DFT results

Formula, Space group, Case, Functional, Remark, Result, observed
NiCuSb₂, "P3̄m1, no. 164", -, DFT-PBEsol, -, in-plane ρλ product 9.936 10⁻¹⁶ Ω m²; ρλ along the c-axis 14.40 10⁻¹⁶ Ω m², -
NiPtCo₂Mo₂, "P4/mmm, no. 123", lattice parameters set to Fe₂Co₂PtNi values, HLE17, -, D(E) averaged from about 0.2 eV below to about 0.2 eV above E_F 0.973 states/eV per atom, -
Sr₆Sb₂AsBr₃, "C2/m, no. 12", -, r²SCAN+D3(BJ), doubtful, electron band mass 0.29 m₀, -
ordered VOI₀.₅Br₁.₅, "P1, no. 1", -, DFT-r2SCAN, -, largest local magnetic moment (spin contribution) 0.828 μB, -
K2Na2SnO4, C2/m, -, DFT-HSE06, -, average distance from the Sn site to its 6 nearest neighbors 2.159 Å, -
Zn₂BaN₂, "P3̄m1, no. 164", -, PET-OMAD-S (machine-learned potential), without LO-TO splitting, highest optical phonon frequency at Γ 455 cm-1, -
NiCo₃Fe₂, "P4mm, no. 99", -, DFT-PBEsol, -, net magnetization 1.7 μ_B/atom, -
Cd₄BeSe₃Te₂, "Imm2, no. 44", at p = 1 GPa, DFT-HSE06, -, lattice parameter a 4.241 Å; unit-cell edge length b 4.277 Å; lattice constant c 31.02 Å; density ρ 5.611 g cm⁻³; nearest-neighbor distance averaged over all atoms 2.598 Å; shortest Te–neighbor distance in the first coordination shell 2.483 Å, -
AlAsO4, I-4, +3% biaxial strain in the (001) plane, DD-r²SCANH, -, calculated minimum direct band gap 9.377 eV, -
Co₂ZrLa, "P4/mmm, no. 123", -, MACE-MPA-0 (machine-learned potential), without LO-TO splitting, highest optical phonon frequency at Γ 184 cm-1, -
CrSn4, Im-3m, -, DFT-PBEsol, without LO-TO splitting, highest optical phonon frequency at Γ 251 cm-1, -
PbSi₄C₅, "P3m1, no. 156", -, GFN1-xTB (tight binding), -, hole effective mass (harmonic mean over directions) 1.531 m₀, -
ordered ZrSiSe₀.₇₅S₀.₂₅, "I4mm, no. 107", -, DFT (LDA), -, formation energy -1.2 eV atom⁻¹, -
theta-Al₂O₃, "C2/m, no. 12", -1% axial strain in the [010] direction, DFT-PBEsol, -, volume 9 Å^3/atom, unstrained Al2O3 (C2/m): volume 9.37 Å³/atom (diffraction)
ordered In₀.₅Ga₀.₅Sb₀.₇₅As₀.₂₅, "P3m1, no. 156", "(0001) biaxial strain, ε = +3%", PET-MAD-S 1.6 (machine-learned potential), -, volume 32 Å^3/atom, -
CuWNi₂, "P4/mmm, no. 123", -, DFT (LDA), -, lowest optical phonon frequency at Γ (imaginary shown as negative) 139.4 cm-1, -
Sn₃NO₄F₃, "R3, no. 146", at p = 2.5 GPa, mBJ, -, calculated minimum direct band gap 2.360 eV, -
NiRhCoAl, "Pmmm, no. 47", -, SevenNet-0 (machine-learned potential), -, formation energy -0.4 eV atom⁻¹, -
TiVGe, Pmmn, -, BEEF-vdW, -, D(E) averaged from about 0.2 eV below to about 0.2 eV above E_F 0.557 states/eV per atom, -
Au₂BaO₂, "I4₁/amd, no. 141", -, DFT-PBEsol, -, volume 19 Å^3/atom, -
AlZn₂, "Cmmm, no. 65", lattice parameters set to Ag₂Al values, DFT-r2SCAN, without LO-TO splitting, highest optical phonon frequency at Γ 211 cm-1, -
ordered Na₀.₅Li₁.₅SrS₂, "Cm, no. 8", -, PET-MAD-S 1.6 (machine-learned potential), -, volume 22 Å^3/atom, -
InFeF₆, "R3̄, no. 148", -, MACE-MPA-0 (machine-learned potential), not the ground state, volume 16 Å^3/atom, -
SrPbHf2O6, Imm2, -, DFT-r2SCAN, -, formation energy -3.2 eV atom⁻¹, -
V6N, P-31m, -, DFT-r2SCAN, without LO-TO splitting, highest optical phonon frequency at Γ 676 cm-1, -
beta-LiAl, Fd-3m, "+2.25% biaxial strain in the (110) plane, other dimensions held", DFT (LDA), -, D(E) averaged from about 0.2 eV below to about 0.2 eV above E_F 0.202 states/eV per atom; Fermi velocity averaged over the Fermi surface 5.532 10⁵ m/s, -
ordered InTe₀.₂₅Se₀.₅S₀.₂₅, "Pm, no. 6", -, EV93, -, electron band mass 0.17 m₀, -
SnCsCO₃F, "P6̄m2, no. 187", -, EV93, -, mean clamped-ion dielectric constant 3.525; n_∞ (orientational average) 1.877; birefringence Δn (n_e − n_o) -0.139, -
half-Heusler IrTiAs, -, at p = 4 GPa, PET-OMAD-S (machine-learned potential), -, volume 17 Å^3/atom, -
Cd6SeSTe4, C2, -, PET-OMAD-S (machine-learned potential), -, lowest optical phonon frequency at Γ (imaginary shown as negative) 14.35 cm-1, -
AlGa₂ZnCa, "I4̄m2, no. 119", -, PET-OMAD-S (machine-learned potential), -, bulk modulus 61 GPa, -
AlZnScO₄, "R3m, no. 160", +2.4% axial strain in the [0001] direction, rigid-ion Morse (force field), -, volume 11 Å^3/atom, -